Simulation summary

formula & space group & method & volume [A^3/atom] & experiment \\
\hline
LaSb & I41md & r2SCAN meta-GGA & 36 & LaSb (Fm-3m): volume 34.17 Å³/atom (diffraction) \\